1. AgZn₂InSe₄ [I4̄2m, No. 121]: PBEsol elastic stiffness coefficient c13 51.44 GPa, elastic stiffness coefficient c33 77.76 GPa, elastic stiffness coefficient c44 28.43 GPa, Poisson's ratio (Voigt–Reuss–Hill average) 0.346, longitudinal sound speed in the polycrystalline material 3.924 km s⁻¹, transverse sound velocity v_t of the polycrystalline aggregate 1.905 km s⁻¹
2. Al₂S₂Se [C2/m, No. 12]: rVV10 harmonic mean of the directional hole effective masses 0.630 m_e, G_H 18.50 GPa, modulus of elasticity (Hill average) 46.48 GPa, Poisson's ratio (Voigt–Reuss–Hill average) 0.256
3. LiHfPtIn [F4̄3m, No. 216]: LDA harmonic mean of the directional hole effective masses 0.599 m_e
4. AgIn₂AsS₂ [I4̄m2, No. 119]: LDA lowest ω_opt(Γ) (< 0 if imaginary) 37.76 1/cm
5. AlB₃P₂As₂ [P3m1, No. 156], biaxially strained by -1% in the (0001) plane: LDA density of states within about 0.2 eV of the Fermi energy 0.237 states/eV per atom, E_strain 2.489 meV per atom, average in-plane normal stress (+ tensile, − compressive) -1.883 GPa
6. wurtzite magnesium selenide, biaxially strained by +1.2% in the (101̄0) plane: PBEsol V/N 26 Å³ per atom
7. BeZn2S3 [Imm2]: TASK (remark: doubtful) electron effective mass 0.42 m_e
8. TiCoGe [P-62m], +3.6% biaxial strain in the (0001) plane: r2SCAN (remark: doubtful: the cells may be in different spin or electronic states, so their differences needn't come from the stated change) density of states within about 0.2 eV of the Fermi energy 0.535 states/eV per atom, spin polarization near the Fermi level 15.64 %, maximum spin magnetic moment on a single atom 1.369 μB, E_strain -11.04 meV per atom, average in-plane normal stress (+ tensile, − compressive) -1.098 GPa
9. La4Pd3PtBi4 [P-43m]: HSE06 Poisson's ratio (Voigt–Reuss–Hill average) 0.292, longitudinal sound speed in the polycrystalline material 3.655 km s⁻¹, transverse sound velocity v_t of the polycrystalline aggregate 1.980 km s⁻¹, elastic-constant Debye temperature T_D 218.1 K
10. ordered YTe₀.₅S₀.₅ [R3̄m, No. 166]: HSE06 computed band gap E_g 0.0 eV
11. Nb₁₁Ru [Immm, No. 71]: vdW-DF3-opt1 V/N 17 Å³ per atom
12. Be4ZrTi [Immm], +1% biaxial strain in the (001) plane: r2SCAN density of states within about 0.2 eV of the Fermi energy 0.523 states/eV per atom, E_strain 2.150 meV per atom, average in-plane normal stress (+ tensile, − compressive) 2.662 GPa
13. CoNi3 [R-3m]: LDA density of states within about 0.2 eV of the Fermi energy 1.307 states/eV per atom, ⟨v_F⟩ 2.766 10⁵ m/s, spin polarization near the Fermi level -72.98 %, maximum spin magnetic moment on a single atom 1.599 μB; vs experimental value: CoNi3 (Fm-3m): ordered moment = 1.9 μB (for Co, neutron diffraction)
14. InBNP [R3m, No. 160], P = 5 GPa: r2SCAN (remark: without LO-TO splitting) highest optical phonon frequency at Γ 972 1/cm
15. wolframite indium tantalate [P2/c, No. 13], +2.25% [100]/[010] shear strain: PBEsol (remark: without LO-TO splitting) highest optical phonon frequency at Γ 802 1/cm; vs experimental value: unstrained InTaO4 (P2/c): highest zone-centre phonon = 829 cm⁻¹ (powder, Raman scattering)
16. HgCd₃S₂Te₂ [P3m1, No. 156]: r2SCAN ΔE_f -0.5 eV/atom
17. HgCN2 [P21/c], +2.4% uniaxial strain along [001]: r2SCAN+rVV10 (remark: without LO-TO splitting) highest optical phonon frequency at Γ 2101 1/cm
18. Cd3Hg2S4Te [Imm2]: Stillinger-Weber (force field) lowest ω_opt(Γ) (< 0 if imaginary) 44.26 1/cm
19. Ba₂AgCu [R3m, No. 160], biaxially strained by -1% in the (112̄0) plane: MACE-MPA-0 (machine-learned potential) (remark: without LO-TO splitting) highest optical phonon frequency at Γ 125 1/cm
20. Al2ZrTi [P4mm]: PBEsol bulk modulus K 106 GPa
21. D022 vanadium trialuminide, +2.25% [100]/[001] shear strain: r2SCAN (remark: without LO-TO splitting) highest optical phonon frequency at Γ 401 1/cm
22. Na₅F₄Br [I4/m, No. 87]: r2SCAN max. Γ phonon freq. (computed cell) 366.4 1/cm
23. Ba3Ti2SnO9 [P-3m1]: rigid-ion Morse (force field) (remark: without LO-TO splitting) highest optical phonon frequency at Γ 757 1/cm
24. MgZn3S2Te2 [R3m]: PBEsol lowest ω_opt(Γ) (< 0 if imaginary) 26.99 1/cm